Task: estimate the TM result for VFeAg2S4 in Amm2 (in the Ag2FeSnS4 lattice).
Answer: maximum site-projected spin moment 3.373 Bohr magnetons

Task: estimate the WC result for Cs4OCl2 in I4/mmm (remark: doubtful: it includes the strain energy of another functional's geometry).
Answer: ΔEf -1.56 eV/atom

Q: What does r2SCAN meta-GGA give for Zn2TiO4 (dizinc titanate) in C2/m?
A: The computed energy gap is 2.69 eV.
In experiments on Zn2TiO4 (cubic inverse spinel, Fd-3m), the optical gap is 3.56 eV (direct Tauc plot, phase assigned within multiphase powder, diffuse reflectance Tauc plot).

Task: estimate the r2SCAN meta-GGA result for CaSrCs2I2Br4 in I4/mmm.
Answer: ΔEf -2.25 eV/atom

Q: What does r2SCAN+D3(BJ)-ATM give for C14 WBe2?
A: The V/N is 10.3 Å³ per atom.

Q: What does HSE06+BSE give for pyrite-type magnesium difluoride?
A: The electron–hole binding energy of the lowest direct excitonic state is 1.474 eV, the lowest dipole-allowed exciton energy is 7.964 eV and the index of refraction n at a wavelength of 589 nm accounting for electron-hole attraction is 1.455.
When MgF2 (P42/mnm) is measured, the refractive index is 1.38 (approximate).

Task: estimate the GAM result for Ca4P2ClBr in P2/m.
Answer: directional harmonic mean hole mass ⟨1/mh*⟩⁻¹ 0.859 m_0, polycrystalline shear modulus in the Voigt-Reuss-Hill approximation 19.87 GPa, Hill Young's modulus EH 50.11 GPa, Voigt-Reuss-Hill Poisson ratio ν_VRH 0.261 and speed of sound (longitudinal, polycrystalline) 4.876 km/s

Q: What does PET-OMat-S+D3(BJ) (machine-learned potential) give for cubic ceric oxide (+1.5% biaxial strain parallel to (111)) (remark: without LO-TO splitting)?
A: The highest optical phonon frequency at Γ is 420 1/cm.
Experimentally, unstrained CeO2 (fluorite, Fm-3m) has a highest zone-centre phonon of 465 cm⁻¹.

Task: estimate the r2SCAN meta-GGA result for GaAl3GeO8 in Cm.
Answer: density ρ 4.409 g/cm^3, mean nearest-neighbour distance 1.798 Å, cell parameter a 11.89 Å, lattice constant b 2.938 Å, c-axis lattice parameter 9.207 Å and lattice parameter β (conventional cell) 124.7 deg

Task: estimate the HSE06 hybrid DFT result for TiMgN2 in R-3m.
Answer: computed energy gap 1.30 eV

Task: estimate the DFT (PBEsol) result for RuMoVTa in P4mm (+1.5% biaxial strain parallel to (100)).
Answer: V/N 15.1 Å³ per atom

Q: What does DFT (PBEsol) give for Hf2NbIrO8 in Cmm2 (remark: without LO-TO splitting)?
A: The highest optical phonon frequency at Γ is 776 1/cm.